Calculated properties

Task: estimate the LDA result for B2 TiZn.
Answer: volume 14.3 Å³/atom

Q: What does GGA-PBE give for tetragonal LaMgO4Sc in #107?
A: The volume is 12.6 Å³/atom.

Q: What does SevenNet-0 (machine-learned potential) give for LiAgCuS2 in C2/m?
A: The volume is 19.6 Å³/atom.

Task: estimate the GGA-PBE result for CdZnO2 in P-4m2.
Answer: volume 14.5 Å³/atom

Q: What does PET-OMat-S+D3(BJ) (machine-learned potential) give for monoclinic BiSbSe3 in #12?
A: The volume is 27.4 Å³/atom.

Task: estimate the EAM (force field) result for rhombohedral Cu4Pt in #166.
Answer: volume 12.2 Å³/atom

Q: What does PET-OMAD-S+D3(BJ) (machine-learned potential) give for orthorhombic SbSeI (antimony selenide iodide) in #62 (+1.2% biaxial strain in the (100) plane)?
A: The volume is 28.4 Å³/atom.
As measured, unstrained SbSeI (Pnma) has a volume of 31.15 Å³/atom (diffraction).

Q: What does rigid-ion Morse (force field) give for GeSiO4 in Cmmm (+2% uniaxial strain along [100])?
A: The volume is 9.0 Å³/atom.

Q: What does PET-OMat-S (machine-learned potential) give for monoclinic Mn3NRu in #5 (remark: not the ground state; doubtful: it relaxed to a cell whose proportions differ from the given one's by over 8%)?
A: The volume is 11.4 Å³/atom.

Task: estimate the PET-OMAD-S (machine-learned potential) result for rhombohedral Ga3P5Sb2 in #160.
Answer: volume 21.4 Å³/atom

Q: What does PET-OMat-S+D3(BJ) (machine-learned potential) give for alpha-quartz SiO2 in P3121 (+2% biaxial strain in the (0001) plane)?
A: The volume is 13.1 Å³/atom.
In the lab, unstrained SiO2 (P3221) shows a volume of 12.56 Å³/atom (298 K, diffraction).

Task: estimate the GGA-PBEsol result for trigonal ordered Na0.5Li0.5Se in #164.
Answer: volume 21.9 Å³/atom